{"formula": "TaNbMo3", "sg": "R3m", "case": "(11-20) surface, 9.1 Å film", "xc": "PBE", "density of states within about 0.2 eV of the Fermi level [states/eV per atom]": 0.772}
{"formula": "ScTaAl2", "sg": "Pmn21", "xc": "PBEsol", "density of states within about 0.2 eV of the Fermi level [states/eV per atom]": 0.628}
{"formula": "TaWS2Se2", "sg": "P-6m2", "case": "Bi-on-Se substitution, 1 in every 8 substituted", "xc": "optB88-vdW", "remark": "doubtful: the cells may differ in a second way, such as a distortion that only some of them made, so their differences needn't come from the stated change", "density of states within about 0.4 eV of the Fermi level [states/eV per atom]": 0.461}
{"formula": "Li3PS4", "sg": "I-42m", "xc": "PBE", "lattice constant a [Å]": 5.594, "lattice constant c [Å]": 10.22, "density [g/cm³]": 1.869, "mean distance to the nearest neighbour [Å]": 2.218, "shortest distance between two atoms [Å]": 2.070}
{"formula": "TiS3 (titanium trisulfide)", "sg": "P2_1/m", "case": "N-on-S substitution (site 2 of 3), 1 in every 24 substituted", "xc": "PBE+D3(BJ)", "remark": "doubtful", "net spin moment of the cell [μB]": 0.374, "largest spin moment on one atom [μB]": 0.023}
{"formula": "TaNb3N4", "sg": "P-6m2", "xc": "SevenNet-0 (machine-learned potential)", "bulk modulus [GPa]": 309}
{"formula": "HfTa2Nb2C5", "sg": "Imm2", "xc": "PBEsol", "density of states within about 0.4 eV of the Fermi level [states/eV per atom]": 0.313}
{"formula": "Sr2Cu3O4Br2", "sg": "I4/mmm", "xc": "PBEsol", "remark": "doubtful", "density of states within about 0.4 eV of the Fermi level [states/eV per atom]": 0.307, "largest spin moment on one atom [μB]": 0.001, "spin polarisation near the Fermi level [%]": 9.89}
{"formula": "Fe2NiAl3", "sg": "P-3m1", "xc": "EAM (force field)", "volume [Å³/atom]": 13.4}
{"formula": "Y3NbO7", "sg": "Cmcm", "xc": "WC", "remark": "doubtful: it includes the strain energy of another functional's geometry", "formation energy [eV/atom]": -3.49}
{"formula": "AlSb (aluminum antimonide)", "sg": "F-43m", "xc": "rVV10", "volume [Å³/atom]": 30.7, "lab value": "volume 28.86 Å³/atom (diffraction)"}
{"formula": "Hf2CSn MAX phase", "sg": "P6_3/mmc", "case": "neutral Sn monovacancy, 32-atom cell, chemical potentials of the pure elements", "xc": "MACE-MPA-0 (machine-learned potential)", "formation energy [eV]": 2.14}
{"formula": "Hf3Se5Te", "case": "2D slab", "xc": "r²SCAN", "electron affinity [eV]": 4.89}
{"formula": "NiSbS", "sg": "P213", "case": "Al substituting for Ni, 1 in 8", "xc": "PBE", "density of states within about 0.4 eV of the Fermi level [states/eV per atom]": 0.390}
{"formula": "Si2GeC", "sg": "Ama2", "xc": "GFN1-xTB (tight binding)", "volume [Å³/atom]": 16.6}
{"formula": "CdCl2-type cobalt chloride", "sg": "R-3m", "case": "2D slab, 4 ML", "xc": "LDA (VWN)", "largest spin moment on one atom [μB]": 2.486}